Computed values

r2SCAN meta-GGA predicts that trigonal AlFO₂Sr [P3] has a heat of formation of -3.46 eV atom⁻¹.
r2SCAN+rVV10 gives Cu3Nb2N3S [P1] a heat of formation of -0.66 eV atom⁻¹.
HSE06+D3 gives K4NaBi11Fe12O38 [F-43m] a heat of formation of -1.42 eV atom⁻¹.
r2SCAN+rVV10 predicts that Mg3O2S [Pmc21] has a heat of formation of -2.51 eV atom⁻¹.
r2SCAN+rVV10 predicts that rhombohedral CaCdO₂ [R-3m] has a heat of formation of -2.31 eV atom⁻¹.
r2SCAN meta-GGA predicts that orthorhombic Be₄N₄Si [Pmm2] has a heat of formation of -1.24 eV atom⁻¹.
r2SCAN meta-GGA gives orthorhombic AsCu₃MnRu [Pmc2₁] a heat of formation of -0.14 eV atom⁻¹.
r2SCAN meta-GGA gives rhombohedral Bi₂In₃Li₃ [R-3m] a heat of formation of -0.34 eV atom⁻¹.
r2SCAN+rVV10 gives orthorhombic NbNi₃P₃ [Amm2] a heat of formation of -0.67 eV atom⁻¹.
r2SCAN meta-GGA gives ZnGeF4 [P21/c] a heat of formation of -2.38 eV atom⁻¹.
r2SCAN+U gives Cd5Fe18O32 [R3m] a heat of formation of -1.58 eV atom⁻¹.
r2SCAN meta-GGA predicts that CrB-type strontium monosilicide (spin-restricted) has a heat of formation of -0.55 eV atom⁻¹. Experimentally, SrSi (Cmcm) has a formation enthalpy of -103.4 kJ/mol (powder, 298 K, Knudsen effusion mass spectrometry and weight loss).
r2SCAN meta-GGA gives monoclinic CoN₄VY₂ [P2₁/c] (spin-restricted) a heat of formation of -1.25 eV atom⁻¹.
r2SCAN meta-GGA gives rhombohedral InO₄W₄ [R-3m] a heat of formation of -1.30 eV atom⁻¹.
HSE06 hybrid DFT gives Cu5GaO4 [P-3m1] a heat of formation of -0.78 eV atom⁻¹.
r2SCAN+U gives monoclinic Ga₂Ni₂O₅ [C2/m] a heat of formation of -1.76 eV atom⁻¹.
r2SCAN meta-GGA gives YIn3O3 [P3m1] a heat of formation of -2.01 eV atom⁻¹.
r2SCAN meta-GGA gives orthorhombic BBe₇P₃ [P222₁] a heat of formation of -0.22 eV atom⁻¹.
r2SCAN+rVV10 predicts that trigonal B₂OS₂ [P-3m1] (spin-restricted) has a heat of formation of -1.16 eV atom⁻¹.
r2SCAN+rVV10 predicts that rhombohedral Br₅Ga₃ [R3] has a heat of formation of -0.73 eV atom⁻¹.
r2SCAN+rVV10 predicts that monoclinic Bi₅CsFe₆O₁₇ [C2] has a heat of formation of -1.50 eV atom⁻¹.
HSE06 hybrid DFT predicts that triclinic KS₄Ta [P1] has a heat of formation of -0.97 eV atom⁻¹.
r2SCAN meta-GGA gives LiMn2In [Fm-3m] a heat of formation of -0.09 eV atom⁻¹.
r2SCAN meta-GGA predicts that monoclinic Ba₂HfNbTe₆ [P2/m] has a heat of formation of -1.20 eV atom⁻¹.